Simulation summary

V3MoN4 [P63/mmc] | DFT-PBE | formation energy -0.97 eV/atom
CsMnH3 [R-3m] | r2SCAN+rVV10 | formation energy -0.16 eV/atom
NaBC [#187] | DFT-HSE06 | computed band gap 0.91 eV
β-GaSe [P63/mmc] | DFT-PBE | volume 28.7 Å³/atom [observed: volume 24.13 Å³/atom (diffraction)]
KNaCr2O4 [Imma] | DFT-r2SCAN | density 4.33 g/cm³ | energy above competing phases 137 meV/atom | cohesive energy 4.61 eV/atom
NbFe₄Si₂ [#136], double counting: fixed, kelvin: 600 | PBEsol+DMFT at 600 K with a fixed double counting | magnetic ions' share of the states at the poorer edge of the gap by DMFT, taken as 0 if there is no gap or a wide band sets it 0.0 %
Sr₃Fe₂O₅Br₂ [#139] | r2SCAN linear response | magnon bandwidth by linear response 131 meV | Curie-Weiss temperature by linear response -1221 K | magnon speed by linear response 47.1 km/s
Li2CoS2 [I212121] | DFT-PBEsol | largest atomic moment 1.67 μB | magnetisation 0.00 T | lead of parallel spins over the best other order -125 meV per magnetic atom
Sc₅Ga₃ [#140] | DFT-r2SCAN | magnetic moment 0.12 μB/atom
VIr₅P [#123] | DFT-r2SCAN | volume 14.1 Å³/atom
BiOsS [#14] | r2SCAN+rVV10 | magnetic moment 0.00 μB/atom
PdBe₅ [#216] | DFT-r2SCAN | bulk modulus 152 GPa